First-principles data

## Tm2Sn2O7 (space group No. 227)
r²SCAN results
formation energy from the elements: -2.88 eV atom⁻¹

## Mn5Co6Ga(0001) surface (space group No. 164)
r²SCAN results
surface formation energy: 2.38 J m-2

## Y2Ir2In (space group No. 127)
r2SCAN, from the Fermi surface results
⟨ħω_p⟩: 3.55 eV

## Hf4ZrC5 (space group I4/m)
r²SCAN results
B_0: 243 GPa

## orthorhombic LaTiO3
r2SCAN+U results
maximum local magnetic moment: 0.65 μ_B
saturation magnetic polarisation J_s: 0.00 T
E(lowest non-FM order) − E(FM): -7 meV per magnetic atom
experimental value: ordered moment = 0.57 μB (orthorhombic perovskite, GdFeO3-type, for Ti, neutron powder diffraction); LaTiO3 (phase not stated): saturation moment per atom = 0.0014 μB (4.2 K, weak ferromagnet)

## wurtz-stannite Cu2FeSiS4
r²SCAN results
absorption length at 30.4 nm (TDDFT): 56.5 nm
absorption length at 58.4 nm (TDDFT): 14.3 nm
30.4 nm reflectivity calculated with time-dependent DFT: 0.28 %
58.4 nm reflectivity calculated with time-dependent DFT: 11.0 %

## CdSn3Ta2O9 (space group No. 8)
HSE06, on the structure from r2SCAN, of the electrons alone, at long wavelengths results
birefringence at the HSE06 level: 0.075
n (HSE06): 2.278

## La4SnBi2(211) surface (space group No. 122)
r2SCAN+rVV10 results
surface formation energy: 0.97 J m-2